Simulation summary

1. Au3In20TiSe32 in Fmm2, orthorhombic: r²SCAN+rVV10 volume per atom 28.4 Å3/atom
2. Cs16Ag7Nd8SnBr48 in Fm-3m: HSEsol volume per atom 36.7 Å3/atom
3. Mn4Fe3Al in Immm: DFT-r2SCAN volume per atom 13.0 Å3/atom
4. MgMnO3 in R-3, rhombohedral: DFT-HSE06 volume per atom 9.6 Å3/atom
5. Mn3Cr(PO4)4 in Pm, monoclinic: r²SCAN+U volume per atom 11.2 Å3/atom
6. Ag2S in Cmcm, orthorhombic: r²SCAN+rVV10 volume per atom 19.4 Å3/atom; vs experimental value: Ag2S (P21/c): volume 17.97 Å³/atom (diffraction)
7. Ca2ZnO3 in C2/c, monoclinic: DFT-r2SCAN volume per atom 13.3 Å3/atom
8. HfGeTe in P4/nmm, tetragonal: DFT-PBEsol volume per atom 20.7 Å3/atom; vs experimental value: volume 21.22 Å³/atom (diffraction)
9. W3Fe2Si3 in P63/mcm, hexagonal: DFT-r2SCAN volume per atom 12.9 Å3/atom
10. Ba6Ru3O12Cl2 in P-3m1, trigonal: DFT-r2SCAN volume per atom 19.3 Å3/atom; vs experimental value: volume 18.99 Å³/atom (diffraction)
11. pyrochlore Y2Ti2O7: DFT-r2SCAN volume per atom 11.7 Å3/atom; vs experimental value: volume 11.70 Å³/atom (293 K, diffraction)
12. NaLi16Tl15Zn16S32 in P1: r²SCANh volume per atom 20.9 Å3/atom